Simulation summary

r2SCAN+rVV10 gives CrC16S7F48 [P1] a volume per atom of 13.0 Å³/atom.
DFT (r2SCAN) gives AgTaO$_{3}$ (silver tantalate) [R$\bar{3}$c] a volumetric mass density of 9.23 g/cc, a ΔE vs. competing phases of -1 meV per atom and a cohesive energy of 6.10 eV/atom. As measured, AgTaO3 (perovskite type) has a density of 9.244 g/cm³ (X-ray cell volume).
DFT (r2SCAN) gives ZrSiBr$_{2}$F$_{6}$ [P$\bar{4}$2$_{1}$m] a net spin moment of 0.00 Bohr magnetons per atom.
hybrid DFT (HSE06) gives CdZnSeS [Pca21] a computed direct band gap of 2.29 eV and a computed band-gap energy (incl. SOC) of 2.21 eV. Measurements on Cd0.5Zn0.5S0.5Se0.5 (wurtzite, P63mc) find a band gap of 2.45 eV (film, 300 K, optical transmission) and a band gap of 2.43 eV (film, 300 K, optical transmission).
vdW-DF3-opt2 gives Si$_{39}$P$_{2}$Se$_{40}$S$_{39}$ [P1] a formation energy of -0.49 eV/atom.
r2SCAN+rVV10 gives Ag5InTe4 [P-42m] a volumetric mass density of 6.86 g/cc, a ΔE vs. competing phases of 98 meV per atom, a cohesive energy of 2.91 eV/atom and a DOS at E$_{F}$ of 0.10 per eV per atom.
r2SCAN+rVV10, with faces that a learned potential relaxed and DFT didn't gives LiLa$_{2}$I$_{3}$ [I4/mmm] (face: (0 0 1)) an E$_{form}$ of a 5 nm particle from MLFF-relaxed slabs not re-relaxed in DFT of -1.146 eV/atom.
RPBE predicts that a (1 3 2)-oriented Ni$_{8}$Cu$_{6}$Sb$_{5}$ surface [I$\bar{4}$] (slab: large) has a ΔE_H (RPBE) of -0.53 eV, a CH$_{3}$ adsorption energy (RPBE) of 0.93 eV and an energy of adsorption of H minus that of CH$_{3}$ using the Hammer–Hansen–Nørskov revised PBE (RPBE) functional of -1.46 eV.
HSEsol gives Cu2SiSe3 [Cc] a formation energy of -0.43 eV/atom.
DFT (r2SCAN) gives V$_{7}$S$_{8}$ [P3$_{1}$21] a B$_{0}$ of 92 GPa.
hybrid DFT (HSE06) gives MgBeTe$_{2}$ [I$\bar{4}$2d] a computed energy band gap of 2.87 eV.
BEEF-vdW gives NbCoGa5 [P4/mmm] a volumetric mass density of 7.44 g/cc and a DOS at E$_{F}$ of 0.43 per eV per atom.
DFT (r2SCAN) gives FeGaAlSe4 [P222] a net spin moment of 0.00 Bohr magnetons per atom.
DFT (r2SCAN) gives HfSiPO2N3 [P21/c] a B$_{0}$ of 179 GPa.
DFT (r2SCAN) predicts that TiBe$_{2}$C$_{2}$ [Pnnm] has a G of 128 GPa and a Young's modulus of 293 GPa.
DFT (r2SCAN) gives a (0 1 0)-oriented Ba$_{2}$Ni$_{2}$CuN$_{2}$ surface [Cmce] an E$_{ads}$(F) from r2SCAN of -2.90 eV.